First-principles data

formula & space group & method & remark & result & experiment \\
\hline
Y4Cu2AuSb8 & I-42m & r²SCAN & - & n(Sb 5s) per atom summed over filled states 1.6; normalized first moment of the occupied Sb 5s projected density of states about EF -9.52 eV; n(Sb 5p) per atom summed over filled states 3.6; normalized first moment of the occupied Sb 5p projected density of states about EF -3.03 eV & - \\
Tb2OsB6 & Pbam & r²SCAN & - & bare conduction-electron plasma energy Ep 1.68 eV; minimum unscreened plasma energy over polarizations 1.24 eV; ħω of the lowest plasmon 19.90 eV; solar absorptivity of the opaque material 56 %; daylight transmittance of a 10 nm film 27 %; bandwidth of hyperbolic dispersion 0.00 eV & - \\
Rb2NaCuCl6 & Fm-3m & HSE06 & - & calculated smallest direct gap 1.52 eV & - \\
Sc5As4P & I4/m & r²SCAN & - & density of states at the Fermi level 0.11 per eV per atom & - \\
Mo3Mn3N & Fd-3m & r²SCAN & - & electric field gradient (EFG) Vzz at molybdenum nuclei -4.08 ×10²¹ V/m²; molybdenum electric field gradient (EFG) asymmetry parameter 0.06; absolute value of the nuclear quadrupole coupling constant of molybdenum 2.17 MHz; highest Mo NQR frequency 0.650 MHz; electric field gradient (EFG) Vzz at nitrogen nuclei 0.49 ×10²¹ V/m²; nitrogen electric field gradient (EFG) asymmetry parameter 0.00 & - \\
NaPdTeO6 & P-31c & r²SCAN & - & electric field gradient (EFG) Vzz at oxygen nuclei -10.5 ×10²¹ V/m²; oxygen electric field gradient (EFG) asymmetry parameter 0.83; absolute value of the nuclear quadrupole coupling constant of oxygen 6.49 MHz; highest O NQR frequency 1.76 MHz & - \\
Mg2SnTa2O8 & C2/c & r²SCAN & - & electric field gradient (EFG) Vzz at tantalum nuclei 22.2 ×10²¹ V/m²; tantalum electric field gradient (EFG) asymmetry parameter 0.67; absolute value of the nuclear quadrupole coupling constant of tantalum 1704 MHz; highest Ta NQR frequency 348 MHz & - \\
CrSn2F6 & P-1 & r²SCAN+U+rVV10 & - & hole density-of-states effective mass 14 m0; valence-band effective DOS at 300 K 1.3e+21 cm⁻³; energy offset ΔE to the next same-spin valence band 0.64 eV & - \\
Heusler Fe2MnGe & - & r²SCAN & - & magnetic moment 0.0 Bohr magnetons per atom & Fe2MnGe (alloy, P63/mmc): saturation moment per atom 1.375 μB (saturation magnetization) \\
Mn4FeGa & C2/m & r²SCAN & - & 3d-projected local density of states at the Fermi level per eV per manganese atom 0.30; 3d-projected local density of states at the Fermi level per eV per iron atom 0.45; 4s-projected local density of states at the Fermi level per eV per gallium atom 0.031; 4p-projected local density of states at the Fermi level per eV per gallium atom 0.30 & - \\
PdPt2Ga2 & R-3m & r²SCAN & metallic, and in good metals electrons carry most of the heat & B/G 3.42; compressional wave velocity 4.21 km s⁻¹; sound velocity vT (shear mode) 1.93 km s⁻¹; Debye sound velocity vD 2.17 km s⁻¹; Debye temperature θD 263 K; glass limit of κ_lat 0.74 W/mK & - \\
LaCo2Ru & R-3m & r²SCAN & - & logarithmic volume derivative of the magnetic moment 1.16; bulk modulus 103 GPa & - \\